As measured, CoFe2O4 (Fd-3m) has a formation enthalpy of -1087.4 kJ/mol (298 K). DFT-r2SCAN gives inverse spinel cobalt ferrite (space group Imma) a formation energy of -1.6 eV per atom.
When GaAs (F-43m) is measured, the shear modulus is 47 GPa (polycrystal, 298 K), the Poisson's ratio is 0.29 (sphalerite), the C12 is 53.2 GPa and the C44 is 59.4 GPa (zinc blende, 300 K). DFT-r2SCAN gives zinc-blende gallium arsenide a polycrystalline shear modulus G of 47.8 GPa, an orientation-averaged Poisson's ratio of 0.228, a c12 of 49.4 GPa, a c13 of 49.4 GPa, a c44 of 60.5 GPa and a c66 of 60.5 GPa.
When Co4Nb2O9 (P-3c1) is measured, a = 5.177, c = 14.168 Å (diffraction). HSEsol predicts that corundum-type Co₄Nb₂O₉ has an a-axis lattice constant of 5.115 Å and a unit-cell edge length c of 13.961 Å.
PBE0 gives TmPO4 (space group I41/amd) (remark: the highest polar mode's) a zone-center transverse-optic mode frequency ω_TO of 1082 cm^-1.